| Crystal | Space group | System | Theory | Remark | Result | expt. |
|---|---|---|---|---|---|---|
| tungsten(IV) sulfide (WS<sub>2</sub>) | - | 2D form, biaxial in-plane strain ε = -0.75% | r2SCAN | - | lowest optical phonon at the zone centre (negative if imaginary) 296.1 cm⁻¹ | - |
| orthorhombic lanthanum iron oxide (LaFeO<sub>3</sub>) | Pnma, No. 62 | +1.5% isotropic strain within the (010) plane | PBEsol | doubtful | energy relative to the unstrained cell 4.880 meV/atom | - |
| CdInAlO4 | Imma | +4.5% biaxial strain in the (001) plane, other dimensions held | PBE | - | mean electron mass 0.18 m_e | - |
| wurtzite aluminium arsenide | P6<sub>3</sub>mc, No. 186 | in the unit cell of GaAs | PET-MAD-S 1.6+D3(BJ) (machine-learned potential) | - | bulk modulus 73 GPa | unstrained AlAs (zincblende, F-43m): bulk modulus 74 GPa |
| YAlO3 | R-3c | - | PBEsol | - | energy relative to the Pm-3m structure -102.4 meV/atom | - |
| orthorhombic MoAg | Cmmm, No. 65 | uniaxially strained by -1% along [001] | PBEsol | doubtful | mean Fermi velocity 5.100 10⁵ m/s | - |
| tetragonal MgTe<sub>3</sub> | P-42<sub>1</sub>m, No. 113 | - | PBEsol | - | mean electron mass 0.16 m_e | - |
| hexagonal NbInS<sub>2</sub> | P-6m2, No. 187 | - | r2SCAN | doubtful | mean Fermi velocity 4.608 10⁵ m/s | - |
| hexagonal titanium(II) selenide (TiSe) | P6<sub>3</sub>/mmc, No. 194 | +1.2% isotropic strain within the (0001) plane | r2SCAN+rVV10 | - | volume 17.2 Å³/atom | unstrained TiSe (P63/mmc): volume 17.06 Å³/atom (diffraction) |
| rock-salt europous oxide | - | uniaxially strained by -1% along [111] | PBE | - | lattice constant a 5.049 Å; density 8.671 g/cm³; mean distance to the nearest neighbour 2.524 Å; shortest distance from Eu to its first shell of neighbours 2.524 Å; longest distance from Eu to its first shell of neighbours 2.524 Å; mean transverse strain 0.255 % | unstrained EuO (NaCl type, Fm-3m): a = 5.14 Å (298 K); unstrained EuO (halite, Fm-3m): density 8.25 g/cm³ (calculated from molar volume) |
| alarsite (aluminum orthoarsenate) | - | +4.5% (0001) biaxial strain, out-of-plane dimension fixed | PBEsol | - | energy relative to the unstrained cell 9.188 meV/atom; mean in-plane stress, positive in tension 2.511 GPa | - |
| Rb4PdPtC4 | C2/m | +4.5% shear strain between [010] and [100] | PBE | - | mean electron mass 0.34 m_e | - |
| trigonal YAlN<sub>2</sub> | P3m1, No. 156 | - | optB88-vdW | - | lowest optical phonon at the zone centre (negative if imaginary) 58.38 cm⁻¹ | - |
| trigonal ordered InSe<sub>0.75</sub>S<sub>0.25</sub> | P3m1, No. 156 | -2% isotropic strain within the (0001) plane | HSE06 | - | calculated smallest direct gap 1.565 eV | - |
| orthorhombic V<sub>3</sub>Zn | Pmm2, No. 25 | - | PBEsol | - | energy of formation 0.11 eV/atom | - |
| monoclinic SbB<sub>3</sub>N<sub>2</sub>P<sub>2</sub> | Pm, No. 6 | under 20 GPa | PBEsol | - | volume 9.6 Å³/atom | - |
| Al4As3Sb | R3m | - | SevenNet-0 (machine-learned potential) | - | volume 25.0 Å³/atom | - |
| monoclinic Cs<sub>2</sub>Rb<sub>2</sub>NI | Pm, No. 6 | - | WC | doubtful: it includes the strain energy of another functional's geometry | energy of formation -0.23 eV/atom | - |
| tetragonal BaPdF<sub>4</sub> | I4/mcm, No. 140 | - | rSCAN | - | calculated band gap 1.66 eV | - |
| rhombohedral MgAl<sub>2</sub>ZrO<sub>6</sub> | R32, No. 155 | - | r2SCAN | doubtful: it includes the strain energy of another functional's geometry | energy of formation -3.30 eV/atom | - |
| Zr3RuN4 | P-6m2 | - | PET-OMAD-S (machine-learned potential) | - | energy of formation -1.15 eV/atom | - |
| Pd2InAs | Pmn21 | - | PET-OMat-S (machine-learned potential) | - | shear modulus (Hill average) 35.23 GPa; Young's modulus (Hill average) 95.30 GPa; Poisson's ratio (Hill average) 0.353; longitudinal speed of sound in a polycrystal 4.112 km/s; transverse speed of sound in a polycrystal 1.962 km/s; elastic Debye temperature 249.5 K | - |
| cubic LiRuPb<sub>2</sub> | Fm-3m, No. 225 | - | PBEsol | - | elastic constant C11 109.3 GPa; elastic constant C12 80.52 GPa; elastic constant C44 20.05 GPa; Poisson's ratio (Hill average) 0.408; longitudinal speed of sound in a polycrystal 3.135 km/s; transverse speed of sound in a polycrystal 1.233 km/s | - |
| WCo3GeSi3 | R3 | - | MACE-MPA-0 (machine-learned potential) | without LO-TO splitting | top optical phonon 380 cm-1 | - |